First-principles data

1. Hf2ZrN4 [Pnma]: r²SCAN formation energy per atom -1.80 eV/atom
2. wurtzite GaN [P63mc]: r²SCAN+D4 formation energy per atom -0.70 eV/atom; vs experiment: formation enthalpy = -37.7 kcal/mol (N2 equilibrium pressure)
3. Mn2Cr3O12 [P2_1/c]: r²SCAN formation energy per atom -1.85 eV/atom
4. magnesium sulphide [F-43m]: r²SCANh formation energy per atom -1.68 eV/atom; vs experiment: MgS (Fm-3m): formation enthalpy = -346 kJ/mol (298.15 K)
5. CaZn2As2 [P-3m1]: r²SCAN+rVV10 formation energy per atom -0.80 eV/atom
6. LiRuIn2 [Fm-3m]: r²SCAN+rVV10 formation energy per atom -0.21 eV/atom
7. LiAlSnS4 [Imma]: rev-vdW-DF2 formation energy per atom -0.97 eV/atom
8. Y2Zr2N3 [R-3m]: r²SCAN formation energy per atom -1.61 eV/atom
9. MgHg2Se3 [Cc]: HSE formation energy per atom -0.68 eV/atom
10. K2Ti4O9 [C2/m]: r²SCAN+rVV10 formation energy per atom -3.16 eV/atom
11. Rb2Te2 [P-62m]: r²SCAN+rVV10 formation energy per atom -1.00 eV/atom
12. antifluorite Mg2Ge [Fm-3m]: r²SCAN formation energy per atom -0.36 eV/atom; vs experiment: formation enthalpy = -120 kJ/mol (most negative of the published measurements)
13. Sr2Cu2ZrSe5 [C2/m]: r²SCAN formation energy per atom -1.48 eV/atom
14. ZrTaC2 [R-3m]: GGA-PBEsol formation energy per atom -0.85 eV/atom
15. zircon-type holmium orthophosphate: r²SCAN+rVV10 formation energy per atom -3.39 eV/atom; vs experiment: formation enthalpy = -1972 kJ/mol (powder, 298.15 K, oxide-melt solution calorimetry)
16. CaZn2 [Imma]: r²SCAN formation energy per atom -0.32 eV/atom; vs experiment: formation enthalpy = -22.5 kcal/mol (298 K)
17. Mg3MoN4 [Pmn21]: r²SCAN+rVV10 formation energy per atom -1.03 eV/atom
18. Hf2ZnN [Cmcm]: r²SCAN formation energy per atom -1.12 eV/atom
19. Pd(HF2)F4 [C2/c]: r²SCAN formation energy per atom -1.26 eV/atom
20. Ba5As3O [I4/mcm]: r²SCAN formation energy per atom -1.64 eV/atom
21. Y3Si5ON9 [Pbcm]: r²SCAN formation energy per atom -1.76 eV/atom
22. Rh2WO6 [P4_2/mnm]: HSE formation energy per atom -1.44 eV/atom
23. HoAgS2 [P4_32_12]: r²SCANh formation energy per atom -1.60 eV/atom
24. LiSnI3 [Cmc21]: HSE06+D3 formation energy per atom -0.82 eV/atom